Calculated properties

Cs2Al2P2S (C2/m), +1% (001) biaxial strain by GGA-PBEsol (remark: without LO-TO splitting) -> highest phonon wavenumber at q = 0 (without LO–TO splitting) 422 1/cm
V5Ga (Cmmm) by LDA (remark: without LO-TO splitting) -> highest phonon wavenumber at q = 0 (without LO–TO splitting) 327 1/cm
TeS2 (tellurium disulfide) (C2), +4.5% shear, axes [001] and [010] by r2SCAN+D3(BJ) (remark: doubtful: it relaxed to a cell whose proportions differ from the given one's by over 8%; without LO-TO splitting) -> highest phonon wavenumber at q = 0 (without LO–TO splitting) 417 1/cm
MgAl2Se4 (P-42m) by PET-OMAD-S (machine-learned potential) (remark: without LO-TO splitting) -> highest phonon wavenumber at q = 0 (without LO–TO splitting) 406 1/cm
CsLiTe (P-6m2) by GGA-PBEsol (remark: without LO-TO splitting) -> highest phonon wavenumber at q = 0 (without LO–TO splitting) 320 1/cm
Ga2Al2PSb2As (C2) by GGA-PBEsol (remark: without LO-TO splitting) -> highest phonon wavenumber at q = 0 (without LO–TO splitting) 401 1/cm
Na2AuH5 (I4mm) by PET-OMAD-S (machine-learned potential) (remark: without LO-TO splitting) -> highest phonon wavenumber at q = 0 (without LO–TO splitting) 1986 1/cm
GaAlB2N4 (Amm2), -0.8% (001) biaxial strain by GGA-PBEsol (remark: without LO-TO splitting) -> highest phonon wavenumber at q = 0 (without LO–TO splitting) 951 1/cm
Si5C (P-6m2), -1% [1-100] uniaxial strain by PET-OMAD-S (machine-learned potential) (remark: without LO-TO splitting) -> highest phonon wavenumber at q = 0 (without LO–TO splitting) 724 1/cm
ScAlN2 (R3m), +2% uniaxial strain along [0001] by GGA-PBEsol (remark: without LO-TO splitting) -> highest phonon wavenumber at q = 0 (without LO–TO splitting) 669 1/cm
Al5P3Sb2 (R3m), -1.5% biaxial strain in the (10-10) plane by PET-OMat-S (machine-learned potential) (remark: without LO-TO splitting) -> highest phonon wavenumber at q = 0 (without LO–TO splitting) 438 1/cm
FeNi4 (Immm), +3% biaxial strain in the (100) plane by EAM (force field) (remark: without LO-TO splitting) -> highest phonon wavenumber at q = 0 (without LO–TO splitting) 300 1/cm
SrPtGe3 (I4mm), +2.4% [001] uniaxial strain by HSE (remark: without LO-TO splitting) -> highest phonon wavenumber at q = 0 (without LO–TO splitting) 217 1/cm
Ag3AsS2Te2 (C2), constrained to the Ag3SbS2Te2 lattice by MACE-MPA-0 (machine-learned potential) (remark: without LO-TO splitting) -> highest phonon wavenumber at q = 0 (without LO–TO splitting) 291 1/cm
Ba3Hf2TiO9 (P-3m1) by SevenNet-0 (machine-learned potential) (remark: without LO-TO splitting) -> highest phonon wavenumber at q = 0 (without LO–TO splitting) 757 1/cm
WVTiC3 (P-6) by GGA-PBEsol (remark: without LO-TO splitting) -> highest phonon wavenumber at q = 0 (without LO–TO splitting) 668 1/cm
Mg2Sc2MoWO8 (C2/m), -1.5% [010] uniaxial strain by PET-OMat-S (machine-learned potential) (remark: not the ground state; doubtful: it relaxed to a cell whose proportions differ from the given one's by over 8%; without LO-TO splitting) -> highest phonon wavenumber at q = 0 (without LO–TO splitting) 590 1/cm
HgSe (mercuric selenide) (Pnma), -1.5% (100) biaxial strain by PET-OMAD-S+D3(BJ) (machine-learned potential) (remark: doubtful: it relaxed to a cell whose proportions differ from the given one's by over 8%; without LO-TO splitting) -> highest phonon wavenumber at q = 0 (without LO–TO splitting) 197 1/cm; vs lab value: unstrained HgSe (F-43m): highest zone-centre phonon = 132 cm⁻¹ (far-infrared reflectivity)
ZrMoS4 (Pmmn) by rVV10 (remark: without LO-TO splitting) -> highest phonon wavenumber at q = 0 (without LO–TO splitting) 369 1/cm
FeCu4S4 (I-42m), pressurized to 3 GPa by GGA-PBEsol (remark: without LO-TO splitting) -> highest phonon wavenumber at q = 0 (without LO–TO splitting) 396 1/cm
MgTiCu2Ga2 (P-3m1) by PET-OMAD-S (machine-learned potential) (remark: without LO-TO splitting) -> highest phonon wavenumber at q = 0 (without LO–TO splitting) 295 1/cm
Hg2GeSiAs4 (I-4), uniaxial strain ∥ [001]: +2%, transverse dimensions constant by PET-OMat-S (machine-learned potential) (remark: without LO-TO splitting) -> highest phonon wavenumber at q = 0 (without LO–TO splitting) 335 1/cm
Ni4Au (R-3m), at 4 GPa by EAM (force field) (remark: without LO-TO splitting) -> highest phonon wavenumber at q = 0 (without LO–TO splitting) 304 1/cm
NbRhIr2 (P4/mmm) by r²SCAN (remark: without LO-TO splitting) -> highest phonon wavenumber at q = 0 (without LO–TO splitting) 205 1/cm